1. LiNO2 in Imm2: HSE V/N 10 Å3/atom
2. La2ZnCu in Amm2: HSE V/N 27 Å3/atom
3. Pt2Ni2AgIrAl6 in I4mm: r²SCAN V/N 14 Å3/atom
4. MgPd2Cu in P4/mmm: OFR2 V/N 14 Å3/atom
5. ZrAgIn2 in P4/mmm: rev-vdW-DF2 V/N 21 Å3/atom
6. Cd2Sn2AsP3 in C2: DFT-LDA V/N 25 Å3/atom
7. AgCu2I4 in P-42m, (001) plane strained biaxially by -2.4%: GGA-PBEsol V/N 30 Å3/atom
8. GaAsSSe3 in P1: r²SCAN V/N 27 Å3/atom
9. wurtzite CdSe in P6_3mc: r²SCAN+D4 V/N 29 Å3/atom [measured: volume = 28.05 Å³/atom (diffraction)]
10. CuNb2S5O in P1: optPBE-vdW V/N 22 Å3/atom
11. V2GeN in P6_3/mmc: HSE V/N 11 Å3/atom
12. Ba3SrGa4Si4 in P-6m2, under uniaxial strain of -0.75% in the [0001] direction: HISS V/N 26 Å3/atom
13. BaAuSeF in P4/nmm: r²SCAN V/N 22 Å3/atom
14. Cs2K3NaH4Br2 in Amm2: GGA-PBEsol V/N 31 Å3/atom
15. CaHAs in Pnma: r²SCAN V/N 19 Å3/atom
16. CdSn3O4 in Amm2, (001) plane strained biaxially by +2%: vdW-DF2 V/N 21 Å3/atom